Task: estimate the HSEsol result for MnGeP2 [I-42d].
Answer: formation enthalpy -0.29 eV/atom

Experimentally, Fe3Al (Fm-3m) has a formation enthalpy of -78 kJ/mol (assessed experimental data).
Q: What does RPBE give for Fe3Al [Fm-3m]?
A: The formation enthalpy is -0.18 eV/atom.